How well do first-principles methods describe La3Ru4Sn13 (Pm-3n)?

Debye temperature
- calculated, r2SCAN meta-GGA: 257 K
- experiment: 150 K (polycrystal, calorimetric, T³ term of low-temperature specific heat)